Simulation summary

At the DFT (PBEsol) level, Hf5Zr3N8 in Cm shows a lattice constant a of 10.59 Å, a lattice constant b of 3.192 Å, a lattice constant c of 11.06 Å, a density of 11.53 g/cm³, a mean distance to the nearest neighbour of 2.239 Å and a β of the conventional cell of 100.1 °.
According to DFT (r2SCAN), PbZnCu₂S₄ in I-4, #82 has a lattice constant a of 5.486 Å, a lattice constant c of 10.96 Å, a density of 5.312 g/cm³, a mean distance to the nearest neighbour of 2.335 Å and a shortest distance from Pb to another atom of 2.588 Å.
According to DFT (PBEsol), GaGd in Cmcm, #63 (-0.5% biaxial strain in the (001) plane) has a lattice constant a of 4.238 Å, a lattice constant b of 10.85 Å, a lattice constant c of 4.100 Å, a density of 8.000 g/cm³, a mean distance to the nearest neighbour of 2.813 Å and a shortest distance from Gd to its first shell of neighbours of 3.043 Å. Measurements on GaGd (Cmcm) find a = 4.345, b = 11.019, c = 4.108 Å (polycrystal, 295 K, powder X-ray diffraction, on the paper's own axes).
At the DFT (PBEsol) level, MgGeN₂ in P-6m2, #187 shows a lattice constant a of 3.505 Å, a lattice constant c of 4.141 Å, a density of 4.709 g/cm³ and a mean distance to the nearest neighbour of 2.024 Å. Experimentally, MgGeN2 (Pna21) has a density of 4.41 g/cm³ (X-ray density, X-ray powder diffraction).
At the DFT (PBE) level, SrRuO2S in P4/mmm shows a lattice constant a of 3.970 Å, a lattice constant c of 4.959 Å, a density of 5.368 g/cm³ and a mean distance to the nearest neighbour of 2.249 Å.
According to DFT (PBEsol), AlRuLa₂O₆ in P4/mmm, #123 has a lattice constant a of 3.853 Å, a lattice constant c of 7.693 Å, a density of 7.297 g/cm³ and a mean distance to the nearest neighbour of 2.057 Å.
At the DFT (PBE) level, AlZn in R-3m, #166 (+3% biaxial strain in the (0001) plane) shows a lattice constant a of 2.958 Å, a lattice constant c of 12.95 Å, a density of 4.687 g/cm³, a mean distance to the nearest neighbour of 2.753 Å, a shortest distance from Zn to its first shell of neighbours of 2.753 Å and a longest distance from Zn to its first shell of neighbours of 2.958 Å.
According to DFT (PBEsol), Pb5Sn5S6Te4 in Cm (+2.4% biaxial strain in the (100) plane) has a lattice constant a of 30.40 Å, a lattice constant b of 4.375 Å, a lattice constant c of 8.843 Å, a density of 6.638 g/cm³, a mean distance to the nearest neighbour of 2.881 Å and a shortest distance from Te to its first shell of neighbours of 3.044 Å.
According to DFT (PBEsol), NiFeF₄ in Cmmm, #65 has a lattice constant a of 6.613 Å, a lattice constant b of 6.725 Å, a lattice constant c of 3.091 Å, a density of 4.604 g/cm³ and a mean distance to the nearest neighbour of 1.997 Å.
At the DFT (PBEsol) level, Al₂YLuO₆ in Fm-3m, #225 (at 8 GPa) shows a lattice constant a of 7.239 Å, a density of 7.245 g/cm³, a mean distance to the nearest neighbour of 1.960 Å, a shortest distance from Lu to its first shell of neighbours of 2.560 Å, a longest distance from Lu to its first shell of neighbours of 2.560 Å and a change in volume of -3.373 %.
According to DFT (LDA), AlSc₃Y₂N₆ in P3m1, #156 (+1.5% biaxial strain in the (0001) plane) has a lattice constant a of 3.243 Å, a lattice constant c of 15.45 Å, a density of 5.001 g/cm³, a mean distance to the nearest neighbour of 2.256 Å, a shortest distance from N to its first shell of neighbours of 2.165 Å and a longest distance from N to its first shell of neighbours of 2.362 Å.
According to DFT (PBEsol), TaMo2N3 in P-6m2 (-2% uniaxial strain along [0001]) has a lattice constant a of 2.870 Å, a lattice constant c of 16.76 Å, a density of 11.52 g/cm³, a mean distance to the nearest neighbour of 2.160 Å, a shortest distance from N to its first shell of neighbours of 2.142 Å and a longest distance from N to its first shell of neighbours of 2.200 Å.